Calculated properties

## KCaAs (P-6m2, no. 187)
DFT (r2SCAN) results
magnetic moment per atom: 0.0 Bohr magnetons per atom

## La2NiO4 (I4/mmm, no. 139)
DFT (r2SCAN) results
calculated density: 7.09 g/cm3
E_compound − E_competing phases: -1 meV per atom
energy of cohesion: 6.38 eV atom⁻¹
measured: La2NiO4 (Fmmm): density 7.02 g/cm³ (powder, 298 K, from literature cell parameters, X-ray density)

## Pt5Cu4Sb (P-1, no. 2)
DFT (r2SCAN) results
enthalpy of formation: -0.2 eV atom⁻¹

## CaScGeSi (Pmmn, no. 59)
DFT-PBE results
atomic volume: 21 Å3/atom

## K2SbAs3Te2 (P21/m)
r2SCAN+rVV10 results
calculated density: 4.26 g/cm3
E_compound − E_competing phases: 29 meV per atom
energy of cohesion: 2.87 eV atom⁻¹

## V2O5 (Cc, no. 9)
PBEsol, harmonic results
softest optical mode frequency at q = 0 in GGA-PBEsol (negative if unstable): 63 cm^-1
highest Γ-point phonon frequency without LO-TO splitting (PBEsol): 1057 cm^-1
lowest phonon frequency at cell-doubling q-points (PBEsol, negative if imaginary): 40 cm^-1
PBEsol highest phonon frequency ω_max: 1060 cm^-1
measured: V2O5 (Pmmn): highest zone-centre phonon 992 cm⁻¹ (Raman spectroscopy)

## CaCu2Sn2 (C2/m, no. 12)
DFT (r2SCAN) results
atomic volume: 21 Å3/atom

## RbMn2SbS (I4mm)
DFT (r2SCAN) results
enthalpy of formation: -0.8 eV atom⁻¹

## Tl8Co3Cl14 (C2/m, no. 12)
r2SCAN+U+rVV10 results
enthalpy of formation: -1.1 eV atom⁻¹

## ScPdSn (Pnma)
DFT-PBE results
enthalpy of formation: -0.8 eV atom⁻¹

## LiBiSe2 (R-3m, no. 166)
HSEsol results
magnetic moment per atom: 0.0 Bohr magnetons per atom

## MgO2H2(O2) (P21/c, no. 14), without spin polarization
DFT (r2SCAN) results
atomic volume: 8 Å3/atom